Computed values

compound, symmetry, case, theory, calculated band gap [eV], measured
W2B, I4/mcm, P = 9 GPa, DFT (PBEsol), 0.00, "W2B (I4/mcm) at ambient pressure: band gap = 0 eV (a metal, no gap)"
Pd2AuTl, P42/mmc, P = 6 GPa, r2SCAN+rVV10, 0.00, -
ZrRu3Ge2Si2, Pm, -, DFT (PBEsol), 0.00, -
Ca2TiO4, I4/mmm, -, HSE03, 3.20, -
Ba2SrCaSe3S, C2/m, "C2/m configuration, 50% heteroatomic pairs", HSE06 hybrid DFT, 2.87, -
Fe2Co2Si, R-3m, in the unit cell of Fe2Co2Al, HSE03, 0.00, -
NaNbWO6, P-421m, biaxially strained by +0.5% in the (001) plane, evGW0@r2SCAN, 4.16, -
RuPtP, F-43m, biaxially strained by -1% in the (110) plane, DFT (PBEsol), 0.00, -
HgWO4, C2/c, -, mBJ, 3.35, -
α-YSF, P4/nmm, -, r2SCAN meta-GGA, 1.77, -
La3Cu2Sn4, C2/m, -, r2SCAN+SOC, 0.00, -
CrAu5, Pm, -, BEEF-vdW, 0.00, -